Simulation summary

Task: estimate the DFT (PBE) result for PtCuAl3 in P3m1 (-1% biaxial strain in the (0001) plane).
Answer: volume 16 Å³/atom

Q: What does WC give for rhombohedral In2NP in No. 160 (+2% (0001) biaxial strain)?
A: The volume is 21 Å³/atom.

Task: estimate the PET-OMat-S (machine-learned potential) result for tetragonal tellurium dioxide (TeO2) in No. 96 (+1.6% (001) biaxial strain).
Answer: volume 16 Å³/atom
When unstrained TeO2 (P41212) is measured, the volume is 14.70 Å³/atom (diffraction).

Task: estimate the rigid-ion Morse (force field) result for cubic perovskite BTO (-1.2% uniaxial strain parallel to [111]).
Answer: volume 13 Å³/atom
Experimentally, unstrained BaTiO3 (Pm-3m) has a volume of 12.86 Å³/atom (diffraction).

Task: estimate the DFT (PBEsol) result for orthorhombic Pd3Ru2PtSi3 in No. 38 (-1% (001) biaxial strain).
Answer: volume 14 Å³/atom

Q: What does DFT (r2SCAN) give for orthorhombic ordered Hf0.5Ti0.5B in No. 31?
A: The volume is 12 Å³/atom.

Task: estimate the PET-MAD-S 1.6 (machine-learned potential) result for B33 HfPt in Cmcm.
Answer: volume 19 Å³/atom
As measured, HfPt (Pm-3m) has a volume of 16.85 Å³/atom (diffraction).

Q: What does DFT (PBEsol) give for zinc-blende gallium nitride in No. 216?
A: The volume is 11 Å³/atom.
As measured, GaN (P63mc) has a volume of 11.52 Å³/atom (diffraction).